At the r2SCAN level, Cu4LuYO8 (I-4) shows a density of 7.153 g/cm³, a mean distance to the nearest neighbour of 1.944 Å, a lattice constant a of 5.607 Å, a lattice constant c of 9.540 Å, a mean distance from Lu to its 8 nearest neighbours of 2.339 Å and a mean distance from Y to its 8 nearest neighbours of 2.372 Å. At the r2SCAN level, WTaZr2Si2 (Pmn2_1) shows a density of 9.618 g/cm³, a mean distance to the nearest neighbour of 2.628 Å, a lattice constant a of 3.572 Å, a lattice constant b of 6.983 Å, a lattice constant c of 8.353 Å and a mean distance from Zr to its 4 nearest neighbours of 2.769 Å. At the r2SCAN level, Mo2As2P (Cm) shows a density of 7.346 g/cm³, a mean distance to the nearest neighbour of 2.455 Å, a lattice constant a of 13.35 Å, a lattice constant b of 3.225 Å, a lattice constant c of 9.520 Å and a β of the conventional cell of 124.7 °. At the r2SCAN level, GaPd6CaSr (Cm) shows a density of 8.297 g/cm³, a mean distance to the nearest neighbour of 2.610 Å, a lattice constant a of 9.844 Å, a lattice constant b of 5.728 Å, a lattice constant c of 6.140 Å and a β of the conventional cell of 104.9 °. According to r2SCAN, Ni2MnO4 (Fd-3m) has a density of 5.630 g/cm³, a mean distance to the nearest neighbour of 1.918 Å, a lattice constant a of 8.231 Å and a mean distance from Mn to its 4 nearest neighbours of 1.886 Å. At the HSE06 level, melilite-type CdSr2Ge2OS6 shows a density of 3.632 g/cm³, a mean distance to the nearest neighbour of 2.243 Å, a lattice constant a of 9.686 Å, a lattice constant c of 6.250 Å and a mean distance from Cd to its 4 nearest neighbours of 2.513 Å. In experiments on it, the density is 3.715 g/cm³ (tetragonal, X-ray density) and a = 9.592 Å (tetragonal). At the r2SCAN level, Mo2TiSi5Ge (C2) shows a density of 6.061 g/cm³, a mean distance to the nearest neighbour of 2.535 Å, a lattice constant a of 4.707 Å, a lattice constant b of 8.101 Å, a lattice constant c of 6.507 Å and a β of the conventional cell of 90.11 °. According to r2SCAN, V3NbTa2Ge4 (Amm2) has a density of 9.753 g/cm³, a mean distance to the nearest neighbour of 2.539 Å, a lattice constant a of 3.359 Å, a lattice constant b of 9.478 Å, a lattice constant c of 9.606 Å and a mean distance from Nb to its 6 nearest neighbours of 2.669 Å. According to r2SCAN, ScMnGe (Pnma) (remark: not the ground state) has a density of 5.422 g/cm³, a mean distance to the nearest neighbour of 2.654 Å, a lattice constant a of 6.818 Å, a lattice constant b of 3.902 Å, a lattice constant c of 7.945 Å and a mean distance from Ge to its 9 nearest neighbours of 2.732 Å. At the r2SCAN level, ordered Ba0.5Sr0.5NiPb3 (Amm2) shows a density of 9.495 g/cm³, a mean distance to the nearest neighbour of 2.804 Å, a lattice constant a of 7.038 Å, a lattice constant b of 7.064 Å, a lattice constant c of 11.15 Å and a mean distance from Ni to its 5 nearest neighbours of 2.640 Å. At the PBEsol level, CoNi2W (Ama2) shows a density of 13.14 g/cm³, a mean distance to the nearest neighbour of 2.484 Å, a lattice constant a of 4.159 Å, a lattice constant b of 8.662 Å, a lattice constant c of 5.055 Å and a mean distance from Ni to its 12 nearest neighbours of 2.524 Å. According to HSE06, ordered Cs0.5K0.125Rb0.375CdSb0.5As0.5 (P1) has a density of 5.173 g/cm³, a mean distance to the nearest neighbour of 3.108 Å, a lattice constant a of 9.565 Å, a lattice constant b of 9.566 Å, a lattice constant c of 10.03 Å and a mean distance from Rb to its 8 nearest neighbours of 3.678 Å. According to r2SCAN, Au2Ag4PdMg (Fmmm) has a density of 11.68 g/cm³, a mean distance from Au to its 12 nearest neighbours of 2.907 Å and a mean distance from Ag to its 12 nearest neighbours of 2.887 Å. At the r2SCAN level, ordered Sr2Mo0.5W0.5O4 (Cmmm) shows a density of 6.267 g/cm³, a mean distance to the nearest neighbour of 2.125 Å, a lattice constant a of 5.612 Å, a lattice constant b of 12.77 Å, a lattice constant c of 5.606 Å and a mean distance from Mo to its 6 nearest neighbours of 2.061 Å. According to HSE06, RuCa2H6 (Fm-3m) has a density of 3.352 g/cm³, a mean distance to the nearest neighbour of 1.890 Å, a lattice constant a of 7.186 Å and a mean distance from Ca to its 12 nearest neighbours of 2.542 Å. In the lab, it shows a density of 3.32 g/cm³ (fluorite-type metal lattice) and a = 7.24 Å (fluorite-type metal lattice, X-ray powder diffraction). According to r2SCAN, LaB2C2 (P4/mbm) has a density of 5.281 g/cm³, a mean distance to the nearest neighbour of 1.796 Å, a lattice constant a of 5.393 Å, a lattice constant c of 3.990 Å and a mean distance from La to its 16 nearest neighbours of 2.866 Å. Experimentally, it has a = 5.402, c = 3.959 Å (diffraction). According to PBEsol, Pb4Zn2Ba3 (C2/m) has a density of 7.612 g/cm³, a mean distance to the nearest neighbour of 2.974 Å, a lattice constant a of 12.91 Å, a lattice constant b of 4.835 Å, a lattice constant c of 9.692 Å and a β of the conventional cell of 98.57 °. According to r2SCAN, Co6Fe2Mn3Ge (Imm2) has a density of 8.450 g/cm³, a mean distance to the nearest neighbour of 2.448 Å, a lattice constant a of 4.017 Å, a lattice constant b of 5.695 Å, a lattice constant c of 12.07 Å and a mean distance from Mn to its 8 nearest neighbours of 2.470 Å. According to r2SCAN, ZrHf2Ba3P6 (C2/m) has a density of 5.857 g/cm³, a mean distance to the nearest neighbour of 2.810 Å, a lattice constant a of 6.881 Å, a lattice constant b of 11.92 Å, a lattice constant c of 7.585 Å and a β of the conventional cell of 107.6 °. According to HSE06, SnCd5ZnO8 (Immm) has a density of 7.229 g/cm³, a mean distance to the nearest neighbour of 2.164 Å, a lattice constant a of 6.561 Å, a lattice constant b of 6.620 Å, a lattice constant c of 9.247 Å and a mean distance from Cd to its 6 nearest neighbours of 2.351 Å. According to r2SCAN, Ni3Pt5Si8Ge8 (I4/mmm) has a density of 8.454 g/cm³, a mean distance to the nearest neighbour of 2.438 Å, a lattice constant a of 5.744 Å, a lattice constant c of 23.30 Å, a mean distance from Ni to its 8 nearest neighbours of 2.420 Å and a mean distance from Pt to its 8 nearest neighbours of 2.554 Å. According to HSE06, MgS (I-43m) has a density of 1.645 g/cm³, a mean distance to the nearest neighbour of 2.386 Å, a lattice constant a of 7.693 Å and a mean distance from S to its 4 nearest neighbours of 2.452 Å. In experiments on MgS (cubic, Fm-3m), the density is 2.68 g/cm³ (298 K). According to HSE06, Ac2SeSH2 (C2/m) has a density of 7.512 g/cm³, a mean distance to the nearest neighbour of 2.691 Å and a mean distance from S to its 12 nearest neighbours of 3.120 Å. According to r2SCAN, LiPtLa2InMg3 (Cm) has a density of 5.687 g/cm³, a mean distance to the nearest neighbour of 2.826 Å, a lattice constant a of 9.141 Å, a lattice constant b of 16.41 Å, a lattice constant c of 5.673 Å and a β of the conventional cell of 113.6 °.